GGA-PBE predicts that cubic antiperovskite Ca3NBi has a calculated smallest direct gap of 0.425 eV.
GW (G₀W₀@PBE) predicts that w-BN (P63mc) (+3% shear strain between [1-100] and [0001]) has a calculated smallest direct gap of 10.21 eV. As measured, BN (hexagonal (layered), P63/mmc) has a smallest direct gap of 6.42 eV (film, 300 K, photocurrent excitation spectroscopy).